How well do first-principles methods describe alpha-VO(SO4) (P4/n)?

Curie temperature
- calculated, r2SCAN+U fit to orders, Monte Carlo: 7 K
- calculated, r2SCAN+U+rVV10 fit to orders, Monte Carlo: 6 K
- calculated, r2SCAN+U+rVV10: 6.2 K
- lab: 4.2 K (α, approximate)

Volume
- calculated, the RPA on the volume (on r2SCAN's orbitals): 11.38 Å³/atom
- calculated, r2SCAN+U: 11.35 Å³/atom
- calculated, r2SCAN+rVV10: 10.69 Å³/atom
- calculated, r2SCAN: 11.04 Å³/atom
- calculated, r2SCAN+U+rVV10: 10.98 Å³/atom
- lab: 11.48 Å³/atom (diffraction)

Lattice constant c
- calculated, r2SCAN: 3.992 Å
- lab: 4.101 Å (diffraction)

Density
- calculated, r2SCAN: 3.4 g/cm³
- calculated, r2SCAN+U: 3.41 g/cm³
- calculated, r2SCAN+U+rVV10: 3.52 g/cm³
- calculated, r2SCAN+rVV10: 3.62 g/cm³
- lab: 3.36 g/cm³ (α, powder, X-ray density)

Lattice constant a
- calculated, r2SCAN: 6.258 Å
- lab: 6.261 Å (diffraction)